Simulation summary

Crystal, Space group, Case, lab value, Functional, Remark, Result
BiSb3S4TeSe, Cm, -, -, optPBE-vdW, -, mixing energy relative to BiSb3S4Te2 and BiSb3S4Se2 in the Cm structure 1.165 meV atom⁻¹
NaGeO6I, No. 149, -, -, DFT-r2SCAN, -, lowest Γ-point phonon frequency excluding acoustic modes (imaginary reported as negative) 161.8 cm⁻¹; mean clamped-ion dielectric constant 3.113; directionally averaged long-wavelength refractive index 1.764; double refraction (ne − no) -0.275
B3P2N, No. 156, -, -, DFT-PBEsol, -, bulk modulus K 198 GPa
Rb2SF4Cl2, No. 87, -, -, G0W0+BSE, -, ground-state direct-exciton binding energy 1.369 eV; optical gap (lowest bright exciton) 3.250 eV; n(589 nm) with excitonic effects 1.747
MoPt3, No. 139, -, -, AM05, -, cell volume per atom 15 Å^3/atom
digallium pentatelluride (Ga2Te5), No. 87, "uniaxial [100] strain of +2.25%, laterally clamped", "Ga2Te5 (I4/m): smallest direct gap = 1.36 eV (film, optical absorption corrected for scattering)", DFT-HSE06, -, theoretical energy band gap 1.6 eV
In2AlGaS6, P1, -, -, DFT-HSE06, -, electron effective mass 0.26 m_0
TiV5, No. 12, -, -, RPA@r²SCAN, -, formation enthalpy 0.0 eV per atom
Cd2SeS, P-4m2, 1 + 1 superlattice, -, DFT-PBEsol, -, cell volume per atom 26 Å^3/atom
ZrSi2O6, No. 162, -, -, DFT-PBEsol, -, formation enthalpy -3.1 eV per atom
Sn3CSi6, Cm, -, -, DFT-r2SCAN, -, average bond length from Sn to its 4 closest atoms 2.541 Å; average bond length from C to its 4 closest atoms 2.184 Å
SrMgO2, P3121, -, -, MACE-MPA-0 (machine-learned potential), -, lowest Γ-point phonon frequency excluding acoustic modes (imaginary reported as negative) 52.66 cm⁻¹
C54 titanium digermanide, -, "uniaxial [001] strain of -1.5%, laterally clamped", -, TASK, -, N(E) within ~0.2 eV of EF 0.293 states/eV per atom
In6P2As3Sb, No. 115, -, -, DFT-PBEsol, -, lowest Γ-point phonon frequency excluding acoustic modes (imaginary reported as negative) 32.52 cm⁻¹
ZnSiN2, I-42d, -1.2% biaxial strain in the (001) plane, -, DD-RSH-CAM, -, theoretical direct band gap 5.665 eV
TiHfWC3, No. 44, -, -, DFT-PBEsol, -, formation enthalpy -0.7 eV per atom
CaCdBr2, No. 166, -, -, DFT-PBEsol, -, theoretical energy band gap 1.5 eV
VN2F4, No. 2, -, -, DFT (LDA), doubtful, harmonic mean of the directional hole effective masses 6.311 m_0
RuRh3, Cmmm, -, -, DFT-r2SCAN, -, N(E) within ~0.2 eV of EF 1.163 states/eV per atom; mean Fermi velocity ⟨vF⟩ 5.126 10⁵ m/s; direction-averaged Drude plasma frequency 8.932 eV; ρ × λ (directional average) 3.894 10⁻¹⁶ Ω m²
Ga2CO, No. 122, -, -, DFT (LDA), -, formation enthalpy -0.7 eV per atom
MgZnO2, No. 156, -, "MgZnO2 (alloy, P63mc): band gap = 4.5 eV (film)", DFT-HSE06, -, theoretical energy band gap 3.5 eV
Be2ZnSe2Te, No. 119, -, -, DFT-r2SCAN, -, electron effective mass 0.39 m_0
Pb3Sn2SeTe4, No. 166, "biaxial ε∥ = -0.8%, (11-20) plane", -, PET-OMat-S (machine-learned potential), -, cell volume per atom 33 Å^3/atom
Sc3InAlN5, I4mm, -, -, PET-MAD-S 1.6 (machine-learned potential), -, lowest Γ-point phonon frequency excluding acoustic modes (imaginary reported as negative) -151.9 cm⁻¹
rock salt aluminum nitride, -, under an applied pressure of 5 GPa, "AlN (F-43m): smallest direct gap = 5.93 eV (film, spectroscopic ellipsometry)", DFT-HSE06, -, theoretical direct band gap 7.588 eV
InSnAs, F-43m, -, -, DFT-r2SCAN, -, lowest Γ-point phonon frequency excluding acoustic modes (imaginary reported as negative) 39.48 cm⁻¹
TaRh3, No. 194, -, -, optB86b-vdW, -, theoretical energy band gap 0.0 eV
ZrIr2Pd, No. 123, -, -, HSE12s, -, theoretical energy band gap 0.0 eV
Ba2SrSeO6, No. 225, -, -, GW (G0W0@r²SCAN), -, theoretical energy band gap 5.1 eV
Nb2PdSi2, No. 71, -, -, HSE03, -, cell volume per atom 15 Å^3/atom
BaLiCu2, R3m, -, -, SevenNet-l3i5 (machine-learned potential), -, cell volume per atom 24 Å^3/atom
Na2Li2SSe, No. 99, -, -, DFT-PBEsol, -, elastic stiffness coefficient c33 61.08 GPa; elastic stiffness coefficient c44 22.29 GPa; νH 0.232; polycrystalline longitudinal elastic wave velocity vl 5.025 km/s; S-wave velocity of the polycrystalline material 2.968 km/s; θD from elastic constants 369.4 K